In2SeS [Pmn21]; PBEsol+D3; hole effective mass (harmonic mean over directions) 0.288 m_0
monoclinic CoGe [C2/m], (100) surface, 5.8 Å film; PBEsol; WF 4.25 eV
C2 Si1 W1 [P3m1, trigonal], neutral point defect Si_C (next to 4 Si), 32-atom host supercell; r²SCAN; average outward breathing displacement of the defect's nearest neighbours 0.300 Å; max. displacement of host atoms 0.568 Å
NbFeSb [F-43m], Pb substituting for Sb, 1 in 8; WC; computed width of the largest electronic gap close to E_F 0.490 eV; computed gap between the highest occupied and lowest unoccupied levels 0.000 eV [measured: undoped NbFeSb (F-43m): band gap 0.51 eV (at an unstated temperature, from high-temperature transport measurements)]
Ga1 In5 Se1 Te5, ultrathin sheet; PBE+rVV10L (remark: doubtful: it includes the strain energy of another functional's geometry); mixing enthalpy ΔH_mix with respect to In5GaSe6 and In5GaTe6 in the same 2D structure 11.97 meV/atom
Mg1 O6 Sn5 [Pmm2, orthorhombic], ultrathin sheet, 1 ML; HSE06@PBE; computed minimum direct energy gap 3.546 eV
Hf1 Pt1 Si1 (110) [Pnma, orthorhombic], 10.0 Å thick film; r²SCAN; computed electronic band gap 0.00 eV
B20 PtAl [P213], neutral H interstitial, 32-atom cell; PBE; density of states within about 0.4 eV of the Fermi energy 0.118 states/eV per atom
ScCl3 (scandium chloride) [R-3, rhombohedral], point defect Zr_Sc, x_Zr = 25%; r2SCAN+D3(BJ); a-axis lattice constant 6.323 Å; c 17.64 Å; mean distance between the dopant and its 6 nearest neighbours 2.524 Å; volume change per atom -0.346 %
Se6 Sn2 Ti1 [P-3m1, trigonal]; r2SCAN+rVV10 (remark: doubtful: it includes the strain energy of another functional's geometry); E_form -0.71 eV per atom
rutile-type silica (001), 4.0 Å thick film; PW91; CBM depth below vacuum 5.15 eV [measured: SiO2 (phase not stated): electron affinity 0.9 eV]
Co1 Ni1 Si2 (010) [Pmn21, orthorhombic], 10.4 Å thick film; PBE; mean distance to the closest neighbouring atom 2.280 Å; height difference between the highest and lowest nuclei in the film 9.511 Å; minimum interatomic distance 2.270 Å
Al1 As2 B1 (11-20) [R3m, rhombohedral], 9.3 Å thick film; SevenNet-l3i5 (machine-learned potential); surface energy γ 0.39 J/m²
Hg [P63/mmc], (11-20) surface, 11.4 Å film; r2SCAN+D3(BJ)-ATM; surface energy γ 0.33 J/m²
Cd1 Mg2 O6 Zn3 [R3, rhombohedral]; PBEsol; transverse sound velocity v_t of the polycrystalline aggregate 2.705 km/s; Debye temperature Θ_D from the average sound velocity 391.7 K
Ga6 N1 P5 [P31m, trigonal]; PBE; B_0 86 GPa